Compound & Space group & experiment & Theory & Result \\
\hline
Ni$_{3}$HfGe$_{2}$ & C2/m & - & r²SCAN & formation energy -0.49 eV per atom \\
Li4Ba3Sn8 & C2/m & - & r²SCAN & density 5.39 g/cm³; energy above competing phases -6 meV/atom; cohesive energy 3.16 eV/atom; states at Fermi level 0.14 per eV per atom \\
tetragonal spinel Cr$_{2}$CuO$_{4}$ & - & - & r2SCAN+U, quasi-harmonic to first order & mean linear thermal expansion at 300 K by r2SCAN+U 10.0 10⁻⁶/K; mean linear thermal expansion from 300 to 1000 K by r2SCAN+U 11.7 10⁻⁶/K; mean Grüneisen parameter at 300 K by r2SCAN+U 1.78; thermal pressure coefficient at 300 K by r2SCAN+U 5.28 MPa/K \\
Mn$_{3}$Ni$_{2}$O$_{8}$ & R$\bar{3}$m & - & r2SCAN+U & density 5.18 g/cm³; energy above competing phases 65 meV/atom \\
Ca4ZnFe3Si8O24 & P2 & - & r²SCAN & volume 11.2 Å³ per atom \\
ordered Ga$_{0.75}$Al$_{0.25}$Bi & P$\bar{4}$3m & - & HSE06 & formation energy -0.04 eV per atom \\
AuO$_6$Sm$_3$ & P-1 & - & r²SCAN & formation energy -2.92 eV per atom \\
ZnBaO$_{2}$ & P3$_{1}$21 & volume = 17.00 Å³/atom (diffraction) & r2SCAN0 & volume 16.6 Å³ per atom \\